DFT results

PBEsol run on GaInAs2 (P3m1, No. 156), (11-20) face, 6.2 Å thin film finished: mean nearest-neighbor separation = 2.486 Å, z_max − z_min of the slab's atomic positions = 4.753 Å, minimum interatomic distance = 2.414 Å
PBE run on PbSnSeTe (R3m), (11-20) surface, 4.5 Å film finished: mean nearest-neighbor separation = 2.845 Å, z_max − z_min of the slab's atomic positions = 2.236 Å, minimum interatomic distance = 2.763 Å
PBEsol run on Cd2RbCsBr6 (Fm-3m, No. 225) finished: bulk modulus B = 30 GPa
PBE+D3(BJ) run on Sn3SSe5 (Cm) finished: electron effective mass = 0.28 mₑ
PBE run on CsCl-type TiFe, neutral Fe vacancy, 32 atoms/cell finished: near-Fermi-level density of states (DOS, window half-width ≈ 0.4 eV) = 0.407 states/eV per atom
MEAM (force field) run on MnCo3 (Pm-3m) finished: atomic volume = 11.2 A^3/atom
PBE+D3(BJ) run on CdPbSe2 (Pmn21, No. 31), (100) face, 8.1 Å thin film (remark: doubtful: it includes the strain energy of another functional's geometry) finished: γ_surf = 0.47 J/m^2
PBE run on Sn2Si3Ge5 (Cm), In substituting for Sn (site 2 of 2), 1 in 6 finished: lattice parameter a = 7.140 Å, b lattice parameter = 4.129 Å, length of lattice vector c = 17.14 Å, mean dopant–neighbour distance over the 4 closest atoms = 2.607 Å, relative change in mean atomic volume = -0.234 %
PBEsol run on PbSiGe2 (Pmn21, No. 31) finished: near-Fermi-level density of states (DOS, window half-width ≈ 0.4 eV) = 0.134 states/eV per atom
vdW-DF-C09 run on TaWSi4 (Cmmm), (100) surface, 6.9 Å film (remark: doubtful: it includes the strain energy of another functional's geometry) finished: γ_surf = 2.75 J/m^2
PBEsol run on body-centered cubic columbium, (001) face, 9.9 Å thin film (remark: doubtful: it includes the strain energy of another functional's geometry) finished: γ_surf = 2.58 J/m^2; vs experimental value: Nb (Im-3m): mean surface energy = 2.1 J/m² (high temperature, printed temperature unit doubtful)
PBE run on manganous oxide (MnO), (001)-oriented film, thickness ~11 Å, Co replacing the outermost Mn atoms finished: near-Fermi-level density of states (DOS, window half-width ≈ 0.2 eV) = 0.577 states/eV per atom, spin polarization around the Fermi energy = -13.47 %, maximum local spin moment = 4.113 μB
r²SCAN run on MoNbSe4, 2D form (remark: doubtful) finished: near-Fermi-level density of states (DOS, window half-width ≈ 0.4 eV) = 0.487 states/eV per atom
rev-vdW-DF2 run on W4S3Se4Te (Cm, No. 8) finished: heat of formation = -0.63 eV atom⁻¹
AM05 run on MnP-type platinum monosilicide, (010) face, 5.5 Å thin film finished: work function = 4.75 eV; vs experimental value: PtSi (Pnma): work function = 4.97 eV
PBEsol+D3 run on rock-salt barium monosulfide finished: v_L (polycrystal) = 4.296 km s⁻¹, v_t (polycrystal) = 2.429 km s⁻¹, θ_D from the mean sound velocity = 254.8 K
GFN1-xTB (tight binding) run on SnSi4C5 (P3m1, No. 156), B atom occupying a C lattice site (site 3 of 5), site fraction 1/20 finished: theoretical widest gap in the density of states around E_F = 1.384 eV, theoretical energy gap between occupied and unoccupied states = 0.000 eV
r²SCAN run on B2 ZnLa finished: atomic volume = 26.4 A^3/atom; vs experimental value: volume = 26.37 Å³/atom (diffraction)
optB88-vdW run on C16 CuAl2, (101) face, 7.5 Å thin film finished: γ_surf = 1.07 J/m^2
LDA run on Mo3TaS6Se2 (Pm, No. 6), As atom occupying a S lattice site (site 1 of 6), As doping level: 16.7% finished: near-Fermi-level density of states (DOS, window half-width ≈ 0.4 eV) = 0.373 states/eV per atom
LDA run on tellurium (Te) (Pm-3m, No. 221), (001) face, 12.8 Å thin film finished: near-Fermi-level density of states (DOS, window half-width ≈ 0.2 eV) = 0.572 states/eV per atom
PBE0@PBE run on P-aurous bromide, 2D form, 3 monolayers finished: theoretical bandgap = 3.23 eV
PBEsol run on Ta3AlC2 (P63/mmc), Zr substituting for Ta (3-fold site), 16.7% Zr finished: near-Fermi-level density of states (DOS, window half-width ≈ 0.4 eV) = 0.298 states/eV per atom
PBE run on Ga2InAsSb2 (P3m1, No. 156), (11-20) face, 4.4 Å thin film finished: ionization potential (IP) = 4.99 eV
B3LYP run on CuLiS (P63/mmc, No. 194), (11-20) face, 9.7 Å thin film finished: electron affinity = 2.70 eV
r2SCAN+rVV10 run on SnSSe (C2/m), sheet, 1 layer finished: theoretical E_g (direct) = 1.249 eV
MACE-MPA-0 (machine-learned potential) run on Zr3Si3N8 (R3), C substituting for N (next to 3 Si), 1 in 16 finished: ΔE_sub = 1.81 eV
MACE-MPA-0 (machine-learned potential) run on B33 TiNi finished: atomic volume = 13.8 A^3/atom; vs experimental value: TiNi (P21/m): volume = 13.70 Å³/atom (diffraction)
rev-vdW-DF2 run on In5P3As2 (R3m, No. 160) (remark: doubtful: the gap is so narrow that the bands may be crossed or inverted) finished: theoretical bandgap = 0.05 eV; vs experimental value: In5P3As2 (alloy, F-43m): band gap = 0.93 eV (film, 4 K, photoluminescence)
PBEsol run on SiWO4 (Cmmm, No. 65), (100) face, 9.5 Å thin film finished: near-Fermi-level density of states (DOS, window half-width ≈ 0.2 eV) = 0.113 states/eV per atom
PBEsol run on NbTaCS (Imm2, No. 44), (010) face, 6.3 Å thin film finished: work function = 4.65 eV
PET-MAD-S 1.6 (machine-learned potential) run on GaAlF6 (R-3, No. 148) finished: energy of mixing ΔE_mix (reference states: GaF3 and AlF3, both in space group R-3c) = 4.998 meV/atom